DFT results

Formula	Space group	System	Functional	Remark	Calculated band gap [eV]	measured
hexagonal TiRhP (titanium rhodium phosphide)	P-62m	-	DFT-LDA	-	0.00	-
Ca3PBr3	Pm-3m	-	DSH	-	3.36	-
monoclinic Ru-Cu-Pt-Al compound Ru4CuPtAl6	C2/m	-	DFT (PBEsol)	-	0.00	-
LaZrSbO6	P312	-	HSE06 hybrid DFT	-	5.06	-
tetragonal SnSi2 (tin silicide)	I-4m2	at 6 GPa	DFT-LDA	doubtful: the gap is so narrow that the bands may be crossed or inverted	0.06	-
tetragonal Cs2Ca2AsP	P4mm	-	HSE06 hybrid DFT	-	2.31	-
orthorhombic InGaAl3P5 (indium gallium aluminum phosphide)	Imm2	+1% biaxial strain in the (001) plane, other dimensions held	HISS	-	2.60	-
trigonal InAl2N3 (indium aluminum nitride)	P3m1	+1.5% uniaxial strain along [0001]	DD-RSH-CAM	-	2.48	-
chalcopyrite copper indium disulfide	I-42d	+1% biaxial strain in the (001) plane	evGW0@r²SCAN	-	0.48	unstrained CuInS2 (chalcopyrite, I-42d): band gap = 1.5 eV (298 K)
monoclinic HfTi2S3Se2Te	Cm	-	HSE06+D3(BJ)	-	0.00	-
tetragonal Be4Se3S	I4mm	-	HSE06+D3	-	3.75	-
orthorhombic B4P3Sb	Amm2	+0.75% uniaxial strain along [100]	HSE06 hybrid DFT	-	1.15	-
monoclinic K2HgBrCl3	Cm	-	r2SCAN meta-GGA	-	2.74	-
wurtzite magnesium selenide	-	-3% biaxial strain in the (10-10) plane	MN12-SX	-	3.72	unstrained MgSe (zinc blende, F-43m): band gap = 4.05 eV (300 K)
TiMo2AlN4	P3m1	-	HSE06 hybrid DFT	-	0.00	-
orthorhombic In2GeCl2Br2	Immm	-	M08-HX	-	4.26	-
wurtzite SiGe	P63mc	+1.2% shear strain between [11-20] and [0001]	DFT-LDA	-	0.41	Si0.5Ge0.5 (alloy, amorphous): optical gap = 1.43 eV (film, hydrogenated a-Si,Ge:H, about 50 at.% Ge, magnetron sputtered, Tauc plot)
RbK2LaBr6	R3	-1% biaxial strain in the (0001) plane	N12-SX	-	5.89	-
RuNi2Al3	P4/mmm	-	MS1	-	0.00	-
tetragonal BeZn3S4 (beryllium zinc sulfide)	P-4m2	-	DD-RSH-CAM	-	4.55	-
monoclinic NbS2Cl2	C2/m	-	HSE06+D3(BJ)	-	2.44	band gap = 1.89 eV (single crystal, 298 K, indirect, optical absorption)
BaSrCl2Br2	P4mm	-	WC	-	4.16	-
tetragonal Ag2ZnBr4 (silver zinc bromide)	I-4	-	HSE06 hybrid DFT	-	3.36	-
chalcopyrite silver selenogallate	-	-	B1WC	-	1.33	band gap = 1.8 eV (chalcopyrite, 298 K)
CaZnSi	I41md	-	rVV10	-	0.00	-
CdMgS2	P4/mmm	-	HSE06 hybrid DFT	-	1.23	-
tetragonal Zn2SSe	P-4m2	at 1.5 GPa	r²SCAN0	-	3.75	-
cubic KBaV2O6 (potassium barium vanadium oxide)	Fm-3m	-	HSE06 hybrid DFT	-	0.00	-
tetragonal CdSiSb2	I-42d	-	LC-ωPBE	-	5.08	-
r-boron nitride	-	at 1.5 GPa	sX-LDA	-	4.93	BN (3-layer polytype, R3m) at ambient pressure: optical gap = 5.95 eV (8 K, micro-photoluminescence)
cubic BaZrO3	Pm-3m	-	PBE0	-	5.45	band gap = 5.3 eV (cubic perovskite)
rhombohedral BaPb2I6 (barium lead iodide)	R-3m	-	HSE06 hybrid DFT	-	2.95	-